Simulation summary

Mg2MoIr5B2 in P4/mbm, tetragonal
functional: r2SCAN meta-GGA
volume: 13.4 Å³ per atom

K2HfBr6 in P21/c, monoclinic
functional: r2SCAN+rVV10
volume: 32.0 Å³ per atom

LiEuP3O9 in P-1, triclinic
functional: r2SCAN meta-GGA
volume: 12.5 Å³ per atom

Ba2Pt3AgIn4 in P-4m2, tetragonal
functional: r2SCAN meta-GGA
volume: 25.0 Å³ per atom

C6H4N2O7 in P21, monoclinic
functional: r2SCAN+rVV10
volume: 9.2 Å³ per atom
measured: volume 9.60 Å³/atom (153 K, diffraction)

Pb(SCN)2 in C2/c, monoclinic
functional: r2SCAN+rVV10
volume: 18.3 Å³ per atom
measured: volume 18.62 Å³/atom (diffraction)

GeTe2 in Ibam, orthorhombic
functional: r2SCAN+rVV10
volume: 34.6 Å³ per atom

Cs3GeSe3 in C2/c, monoclinic
functional: r2SCAN+rVV10
volume: 36.8 Å³ per atom
measured: volume 37.58 Å³/atom (293 K, diffraction)

Rb2OsI2Br4 in Fmmm, orthorhombic
functional: r2SCAN+rVV10
volume: 33.8 Å³ per atom

La2Mn2C2N in C2/m, monoclinic
functional: r2SCAN meta-GGA
volume: 14.5 Å³ per atom

PmPdSbO6 in P-31c, trigonal
functional: r2SCAN meta-GGA
volume: 13.3 Å³ per atom

EuB6 in Pm-3m
functional: r2SCAN meta-GGA
volume: 10.2 Å³ per atom
measured: volume 10.51 Å³/atom (diffraction)

TiRh2Au in P4/mmm, tetragonal
functional: r2SCAN meta-GGA
volume: 14.8 Å³ per atom

BaLa2H8 in Immm, orthorhombic
functional: r2SCAN meta-GGA
volume: 13.1 Å³ per atom

Na2LiVCl6 in R3, rhombohedral
functional: r2SCAN+U
volume: 22.1 Å³ per atom

LaAg2O4 in I41/a, tetragonal
functional: r2SCAN meta-GGA
volume: 13.8 Å³ per atom